At the SOGGA level, rhombohedral Al2SbBi [R-3m] shows a mean atomic volume of 24 A^3/atom.

At the PET-OMAD-S (machine-learned potential) level, rhombohedral CdIn2SiO6 [R3] shows a mean atomic volume of 11 A^3/atom.

According to rVV10, C2H5F6N2As [P21/c] has a mean atomic volume of 10 A^3/atom.

Measurements on CuCoP2O7 (P1) find a volume of 10.79 Å³/atom (293 K, diffraction). According to SevenNet-0 (machine-learned potential), monoclinic CuCoP2O7 [C2] has a mean atomic volume of 11 A^3/atom.

At the HSE06 level, cubic Bi2Ge2O7 [Fd-3m] (+1.2% uniaxial strain parallel to [001]) shows a mean atomic volume of 12 A^3/atom.

At the LDA level, Cs4CdAs2 [R-3m] shows a mean atomic volume of 44 A^3/atom.

At the HSE06 level, tetragonal Cu4AgAl5 [P4/mmm] (+2.4% uniaxial strain parallel to [110]) shows a mean atomic volume of 14 A^3/atom.

According to HSE06, rhombohedral ordered AlP0.8Sb0.2 [R3m] (-0.75% uniaxial strain parallel to [0001]) has a mean atomic volume of 22 A^3/atom.

According to PBEsol, hexagonal UCoAl [P-62m] (+2.25% equibiaxial strain in (0001)) has a mean atomic volume of 16 A^3/atom.

At the MACE-MPA-0 (machine-learned potential) level, tetragonal In3GaAs3P [P4/mmm] (-1.2% equibiaxial strain in (001)) shows a mean atomic volume of 22 A^3/atom.

At the LDA level, RuCu5 [P4/mmm] shows a mean atomic volume of 11 A^3/atom.

Experimentally, unstrained HgTe (F-43m) has a volume of 33.85 Å³/atom (diffraction). According to HSE06, cinnabar mercury telluride (-3.6% uniaxial strain parallel to [0001]) has a mean atomic volume of 33 A^3/atom.

In experiments on C2H4O2SSe (Pc), the volume is 11.87 Å³/atom (173 K, diffraction). At the r2SCAN+D3(BJ) level, monoclinic C2H4O2SSe [Pc] shows a mean atomic volume of 11 A^3/atom.

According to MACE-MPA-0+D3(BJ) (machine-learned potential), trigonal ZnHgSSe [P3m1] (-3% equibiaxial strain in (10-10)) has a mean atomic volume of 24 A^3/atom.

At the PBEsol level, Sn9Si7 [P3m1] shows a mean atomic volume of 28 A^3/atom.

At the HSE06 level, rhombohedral RuCoNi2Si8 [R-3m] shows a mean atomic volume of 13 A^3/atom.

At the PBEsol level, rhombohedral Na4BaAs2 [R-3m] shows a mean atomic volume of 27 A^3/atom.

According to SOGGA, rhombohedral Hg2Zn3Se4Te [R3m] (at a pressure of 4 GPa) has a mean atomic volume of 24 A^3/atom.

At the PET-OMat-S (machine-learned potential) level, Ti5Co2 [C2/c] (+2% uniaxial strain along [010]) shows a mean atomic volume of 15 A^3/atom.

According to HSE06, tetragonal CsRbCu2F6 [I422] has a mean atomic volume of 16 A^3/atom.

At the r2SCAN level, tetragonal IrTi4Al5 [P4/mmm] shows a mean atomic volume of 16 A^3/atom.

According to r2SCAN, Li2CdTe2 [P21/m] (at 1 GPa) has a mean atomic volume of 26 A^3/atom.

At the r2SCAN level, cubic Hf7AlN2 [Fm-3m] shows a mean atomic volume of 18 A^3/atom.

At the HSE06 level, cubic Sr2ZrTaO6 [Fm-3m] shows a mean atomic volume of 14 A^3/atom.